First-principles data

Q: What does DFT-r2SCAN give for potassium peroxydicarbonate (R-3c)?
A: The formation energy from the elements is -1.44 eV/atom.

Task: estimate the DFT-r2SCAN result for Ti6O (P-31m).
Answer: formation energy from the elements -0.89 eV/atom

Q: What does DFT (LDA) give for Ti5Cu (Cmmm) (remark: doubtful: it includes the strain energy of another functional's geometry)?
A: The formation energy from the elements is 0.05 eV/atom.

Task: estimate the rVV10 result for BiSbTe3 (Pmn21).
Answer: formation energy from the elements -0.12 eV/atom

Task: estimate the r2SCAN+rVV10+SOC result for Tl2CdSnTe3Se (Cm) (remark: doubtful: it includes the strain energy of another functional's geometry).
Answer: formation energy from the elements -0.29 eV/atom

Q: What does DFT (LDA) give for LuAuTe2 (R-3m) (remark: doubtful: it includes the strain energy of another functional's geometry)?
A: The formation energy from the elements is -0.60 eV/atom.

Task: estimate the PET-OMat-S (machine-learned potential) result for PbCd3Se2Te2 (Cm).
Answer: formation energy from the elements -0.39 eV/atom

Task: estimate the SevenNet-l3i5 (machine-learned potential) result for AgSrCO3F (P-6m2).
Answer: formation energy from the elements -1.88 eV/atom

Task: estimate the rev-vdW-DF2 result for germanium disulfide (P6_3/mmc).
Answer: formation energy from the elements -0.02 eV/atom
Measurements on GeS2 (phase not stated) find a formation enthalpy of -125.4 kJ/mol (298 K).

Task: estimate the DFT (LDA) result for Zr2IrNi3 (R-3m).
Answer: formation energy from the elements -0.59 eV/atom

Q: What does r2SCAN+D3(BJ) give for Au2TiAl (P4/mmm)?
A: The formation energy from the elements is -0.45 eV/atom.

Task: estimate the DFT (LDA) result for Al5P2SbAs2 (C2) (remark: doubtful: it includes the strain energy of another functional's geometry).
Answer: formation energy from the elements -0.44 eV/atom

Q: What does PET-OMAD-S (machine-learned potential) give for RbAgTe (P-6m2)?
A: The formation energy from the elements is -0.58 eV/atom.

Q: What does DFT-r2SCAN give for Sr4AlGa3O10 (Fmm2)?
A: The formation energy from the elements is -2.70 eV/atom.

Task: estimate the DFT-PBEsol result for ordered Sn0.875Ge0.125 (I-42m).
Answer: formation energy from the elements 0.01 eV/atom

Q: What does DFT (LDA) give for RbBaSrO6I (R3) (remark: doubtful: it includes the strain energy of another functional's geometry)?
A: The formation energy from the elements is -2.09 eV/atom.

Task: estimate the vdW-DF3-opt1 result for Zr2PbAsTe2 (P-4m2).
Answer: formation energy from the elements -0.69 eV/atom

Q: What does DFT (LDA) give for gamma-titanium aluminide (remark: doubtful: it includes the strain energy of another functional's geometry)?
A: The formation energy from the elements is -0.42 eV/atom.
In experiments on it, the formation enthalpy is -72.7 kJ/mol.

Q: What does vdW-DF-C09 give for Ni6SiSb (P4/mmm) (remark: doubtful: it includes the strain energy of another functional's geometry)?
A: The formation energy from the elements is -0.27 eV/atom.

Task: estimate the mBEEF result for Ag2LaPtGa (I4mm) (remark: doubtful: it includes the strain energy of another functional's geometry).
Answer: formation energy from the elements -0.64 eV/atom

Task: estimate the DFT-r2SCAN result for Au3Si (P6_3/mmc).
Answer: formation energy from the elements 0.22 eV/atom

Q: What does DFT-PBEsol give for Sr6SnO8 (Fm-3m)?
A: The formation energy from the elements is -2.66 eV/atom.

Task: estimate the DFT-PBEsol result for Cs2CaMgAs2 (P-4m2).
Answer: formation energy from the elements -0.78 eV/atom

Q: What does rev-vdW-DF2 give for HfSnS2 (R-3m)?
A: The formation energy from the elements is -1.30 eV/atom.